When BaSrTi2O6 [P4mm] (+1.5% biaxial strain in the (001) plane) is calculated with rigid-ion Morse (force field), the cell volume per atom is 13 Å³/atom.
When HfTa2NbN4 [Cmmm] (pressure: 6 GPa) is calculated with PET-MAD-S 1.6 (machine-learned potential), the cell volume per atom is 11 Å³/atom.
We ran PET-OMat-S (machine-learned potential) on ordered Ge0.5Si2.5N4 [R-3m] (-3% isotropic strain within the (0001) plane) and found that its cell volume per atom is 8 Å³/atom.
When Zn7Se2Te5 [R3m] is calculated with Stillinger-Weber (force field), the cell volume per atom is 27 Å³/atom.
When Au2PdSn [P-6m2] is calculated with LDA, the cell volume per atom is 20 Å³/atom.
When MgRh2Al [Fm-3m] is calculated with MACE-MPA-0 (machine-learned potential), the cell volume per atom is 14 Å³/atom.
When TaInB4 [Pmmm] is calculated with MACE-MPA-0 (machine-learned potential), the cell volume per atom is 10 Å³/atom.
When Pd4Co2Si3 [Amm2] is calculated with r²SCAN+rVV10 (remark: doubtful), the cell volume per atom is 13 Å³/atom.
We ran MACE-MPA-0 (machine-learned potential) on IrRhCo8 [P3m1] (+0.75% isotropic strain within the (0001) plane) and found that its cell volume per atom is 12 Å³/atom.
We ran PBE on RuCoNiGe6 [C2] and found that its cell volume per atom is 16 Å³/atom.
We ran CHGNet 0.3.0+D3(BJ) (machine-learned potential) on boron thiophosphate (BPS4) [I222] (remark: doubtful: it relaxed to a cell whose proportions differ from the given one's by over 8%) and found that its cell volume per atom is 20 Å³/atom. Experiment gives it a volume of 22.15 Å³/atom (diffraction).
When SrFe2HfO6 [R32] is calculated with PBE (remark: not the ground state), the cell volume per atom is 11 Å³/atom.
When elemental sulfur (S) [P3221] (pressure: 3 GPa) is calculated with PET-OMat-S+D3(BJ) (machine-learned potential), the cell volume per atom is 20 Å³/atom. In experiments on S (Fddd) at ambient pressure, the volume is 25.78 Å³/atom (diffraction).
We ran rev-vdW-DF2 on AlB2N3 [P3m1] and found that its cell volume per atom is 9 Å³/atom.
We ran GFN1-xTB (tight binding) on W3ReS8 [Pmm2] (-1.2% [001] uniaxial strain) (remark: doubtful: it relaxed to a cell whose proportions differ from the given one's by over 8%) and found that its cell volume per atom is 17 Å³/atom.
When magnesium metagermanate (MgGeO3) [R32] (-0.8% isotropic strain within the (11-20) plane) is calculated with r2SCAN, the cell volume per atom is 10 Å³/atom. In the lab, unstrained MgGeO3 (C2/c) shows a volume of 10.88 Å³/atom (293 K, diffraction).